DFT results

1. Hf5S6Te4 [P3m1], +2.25% biaxial strain in the (0001) plane: r2SCAN+D3(BJ) strain energy E_s 9.439 meV atom⁻¹, average in-plane stress (σ_xx + σ_yy)/2 (tensile > 0) 2.784 GPa
2. Ti2W5 [Fmmm], -2.25% biaxial strain in the (001) plane, other dimensions held: r2SCAN meta-GGA mean nearest-neighbor separation 2.694 Å, shortest Ti–X distance (X in the first shell) 2.694 Å, first-shell Ti bond distance (max.) 2.736 Å
3. VPt3 [P63/mmc]: DFT (PBEsol) V/N 14.4 Å³/atom; vs expt.: VPt3 (Pm-3m): volume = 14.59 Å³/atom (diffraction)
4. KTaF6 [P42/mcm, tetragonal]: DD-r2SCANH theoretical energy band gap 12.68 eV